B2 WMo (Pm-3m); MACE-MPA-0 (machine-learned potential); elastic-constant Debye temperature T$_{D}$ 408.5 K
ordered PdNi$_{3}$Ge$_{3.5}$Si$_{0.5}$ (Pm, monoclinic); AM05 (remark: doubtful: it includes the strain energy of another functional's geometry); formation energy from the elements -0.4 eV per atom
ordered NbSe$_{1.5}$S$_{0.5}$, nanosheet, in-plane strain: +2.25%, biaxial; PET-MAD-S 1.6 (machine-learned potential); strain energy per atom 11.75 meV/atom; mean in-plane 2D stress (positive = tensile) 2.345 N/m
PtPdSi$_{2}$ (P2$_{1}$/m, monoclinic); rVV10; DOS within ~0.2 eV of E$_{F}$ 0.237 states/eV per atom
In$_{2}$GaPSb$_{2}$ (I$\bar{4}$m2, tetragonal), under uniaxial strain of +1% in the [001] direction; PBEsol; average volume per atom 29 Å³ per atom
MgCd2STe2 (Imm2), +3% biaxial strain in the (100) plane, other dimensions held; PET-OMat-S (machine-learned potential); strain energy per atom 14.61 meV/atom; direction-averaged in-plane stress σ$_{ip}$ (positive for tension) 2.320 GPa
antiperovskite Na$_{3}$OI, (001)-plane biaxial strain: +2.4%; SevenNet-0 (machine-learned potential); strain energy per atom 4.666 meV/atom; direction-averaged in-plane stress σ$_{ip}$ (positive for tension) 1.393 GPa
O3-NaScO$_{2}$, under uniaxial strain of -1.2% in the [0001] direction; PET-MAD-S 1.6+D3(BJ) (machine-learned potential) (remark: without LO-TO splitting); highest phonon wavenumber at q = 0 (without LO–TO splitting) 543 cm-1
MgSn3O4 (Amm2), on the lattice of MgCd3O4; r2SCAN (remark: doubtful: the cells may differ in a second way, such as a distortion that only some of them made, so their differences needn't come from the stated change); theoretical band gap E$_{g}$ 0.5 eV
14H-silicon carbide, under uniaxial strain of -0.8% in the [11$\bar{2}$0] direction; Tersoff (force field); strain energy per atom 1.018 meV/atom; uniaxial stress (tension positive) -4.048 GPa
Sr$_{2}$PbHfO$_{6}$ (Fm$\bar{3}$m, cubic); LDA; formation energy from the elements -2.9 eV per atom
gray tin (tin); PBE+D3(BJ); modulus of rigidity (Hill average) 21.74 GPa; Young's modulus E in the Hill approximation 54.64 GPa; elastic stiffness constant C$_{11}$ 57.91 GPa; elastic stiffness constant C$_{12}$ 27.19 GPa; elastic stiffness constant C$_{44}$ 27.43 GPa; Poisson's ratio (Hill) 0.257; vs experiment: C11 = 70 GPa (inelastic neutron scattering data), C12 = 29.3 GPa (gray tin), C44 = 36.2 GPa (inelastic neutron scattering); Sn (I41/amd): Young's modulus = 55 GPa (298 K), Poisson's ratio = 0.36; Sn (tetragonal, I41/amd): shear modulus = 18 GPa (298 K)
C (carbon) (Fd$\bar{3}$m, cubic), (001)-plane biaxial strain: +2.4%; PET-MAD-S 1.6 (machine-learned potential); average volume per atom 6 Å³ per atom; vs experiment: unstrained C (Fd-3m): volume = 5.67 Å³/atom (313 K, diffraction)
Fe$_{5}$Co$_{3}$ (Im$\bar{3}$m, cubic), (001)-plane biaxial strain: +1.6%; LDA; DOS within ~0.2 eV of E$_{F}$ 0.417 states/eV per atom; spin polarization P close to the Fermi level -26.21 %; largest single-site spin moment (m$_{max}$) 2.760 Bohr magnetons
K3Sb (P63/mmc); LDA; incompressibility 14 GPa
GeCSi$_{6}$ (Pm, monoclinic), (001)-plane biaxial strain: -1.5%; SevenNet-l3i5 (machine-learned potential); average volume per atom 18 Å³ per atom
ordered Ga$_{0.25}$Al$_{0.75}$P$_{0.25}$Sb$_{0.25}$As$_{0.5}$ (Amm2, orthorhombic); GFN1-xTB (tight binding); average volume per atom 23 Å³ per atom
SrMoO$_{3}$ (strontium molybdate(IV)) (Pm$\bar{3}$m, cubic), at 20 GPa; PET-OMAD-S (machine-learned potential); average volume per atom 11 Å³ per atom
AuIn$_{3}$ (C2/m, monoclinic), (001)-plane biaxial strain: -2.25%; PBEsol; average volume per atom 23 Å³ per atom
Ti4VCN4 (Immm), +0.8% biaxial strain in the (001) plane; MACE-MPA-0 (machine-learned potential); strain energy per atom 2.145 meV/atom; direction-averaged in-plane stress σ$_{ip}$ (positive for tension) 4.496 GPa
AuCuSn$_{2}$ (P$\bar{3}$m1, trigonal), (0001)-plane biaxial strain: +3%; PBEsol; strain along the (0001) plane normal -1.735 %
VTa$_{2}$NbO$_{8}$ (Cmm2, orthorhombic), biaxially strained by +2% in the (001) plane, cell otherwise fixed; LDA; DOS within ~0.4 eV of E$_{F}$ 0.456 states/eV per atom; spin polarization P close to the Fermi level 24.18 %; largest single-site spin moment (m$_{max}$) 2.006 Bohr magnetons
GeSi3 (Pmn21), +3% biaxial strain in the (010) plane; GFN1-xTB (tight binding); strain energy per atom 19.30 meV/atom; direction-averaged in-plane stress σ$_{ip}$ (positive for tension) 4.330 GPa
Re$_{3}$Co$_{5}$ (Pmm2, orthorhombic); MACE-MPA-0 (machine-learned potential); formation energy from the elements 0.1 eV per atom